Calculated properties

CuMg7Hg8O16 (C2/m) was studied in r²SCANh (remark: the magnetic order is undecided), where its magnetization M equals 0.0 Bohr magnetons per atom.
MgTeO3 (Pnma) was studied in r²SCAN+U, where its magnetization M equals 0.0 Bohr magnetons per atom.
ordered TaTe0.5S1.5 (Imm2) was studied in r²SCAN+rVV10, where its magnetization M equals 0.0 Bohr magnetons per atom.
Within r²SCAN+rVV10, KYHgSe3 (Cmcm) is found to have a magnetization M of 0.0 Bohr magnetons per atom.
Na2InBi2 (C2/m) was studied in r²SCAN+rVV10, where its magnetization M equals 0.0 Bohr magnetons per atom.
Y5W2O12 (C2/m) was studied in r²SCAN+rVV10 (remark: the magnetic order is undecided), where its magnetization M equals 0.0 Bohr magnetons per atom.
TmBiTe3 (R3m) was studied in r²SCAN+D4 (remark: 4f moments left out), where its magnetization M equals 0.0 Bohr magnetons per atom.
Within HSE06, NaFeSnO4 (Pmc2_1) is found to have a magnetization M of 0.7 Bohr magnetons per atom.
Mg32Rh31PbSi32 (Cm) was studied in r²SCAN, where its magnetization M equals 0.0 Bohr magnetons per atom.
Within r²SCAN+rVV10, Cd4BeTe5 (I-4) is found to have a magnetization M of 0.0 Bohr magnetons per atom.
Within r²SCAN+rVV10, Ag2HgGeTe2S2 (Pmn2_1) is found to have a magnetization M of 0.0 Bohr magnetons per atom.
NdIr2Ge2 (P4/nmm) was studied in r²SCAN (remark: 4f moments left out), where its magnetization M equals 0.0 Bohr magnetons per atom.
Within PBEsol, ZrTaSi (Pnma) is found to have a magnetization M of 0.0 Bohr magnetons per atom.
AlSe (R3m) was studied in HSE06, where its magnetization M equals 0.0 Bohr magnetons per atom.
Within r²SCAN, SrTi2Nb2O6 (P4/mmm) is found to have a magnetization M of 0.0 Bohr magnetons per atom.
Within r²SCAN, Re3Pd (Pm-3m) is found to have a magnetization M of 0.0 Bohr magnetons per atom.
Within r²SCAN+rVV10, distrontium cerium oxide (Pbam) is found to have a magnetization M of 0.0 Bohr magnetons per atom.
Al2CTe (I-42d) was studied in r²SCAN+rVV10, where its magnetization M equals 0.0 Bohr magnetons per atom.
Mg2HgCdSe4 (I-4) was studied in r²SCAN+rVV10, where its magnetization M equals 0.0 Bohr magnetons per atom.
Ba3B6O11F2 (P21) was studied in r²SCAN+rVV10, where its magnetization M equals 0.0 Bohr magnetons per atom.
CsAuSiSe3 (C2/m) was studied in r²SCAN+rVV10, where its magnetization M equals 0.0 Bohr magnetons per atom.
Within r²SCAN, D022 VPt3 (I4/mmm) is found to have a magnetization M of 0.0 Bohr magnetons per atom. Experimentally, it has a saturation moment per atom of 0.025 μB (4.2 K, high-field magnetization to 150 kOe).
RuPd15B8 (Cm) was studied in r²SCAN, where its magnetization M equals 0.0 Bohr magnetons per atom.
TlSrO2 (Cmmm) was studied in r²SCAN, where its magnetization M equals 0.0 Bohr magnetons per atom.
Ho2GaSi (P2_1/m) was studied in r²SCAN (remark: 4f moments left out; the magnetic order is undecided), where its magnetization M equals 0.1 Bohr magnetons per atom.
MnFeCo2 (P4/mmm) was studied in r²SCAN, where its magnetization M equals 2.3 Bohr magnetons per atom.
Within r²SCAN, 6H-perovskite Ba3CaRu2O9 is found to have a magnetization M of 0.0 Bohr magnetons per atom.
ThCu2As2 (Pnma) was studied in r²SCAN, where its magnetization M equals 0.0 Bohr magnetons per atom.
Tm6WO12 (R-3) was studied in r²SCAN+rVV10 (remark: 4f moments left out), where its magnetization M equals 0.0 Bohr magnetons per atom.
delafossite LuAgO2 (R-3m) was studied in HSE06, where its magnetization M equals 0.0 Bohr magnetons per atom.
Within r²SCAN, Na2MgSi2O6 (Fdd2) is found to have a magnetization M of 0.0 Bohr magnetons per atom.
Within r²SCAN, Zr4RuPd (I422) is found to have a magnetization M of 0.0 Bohr magnetons per atom.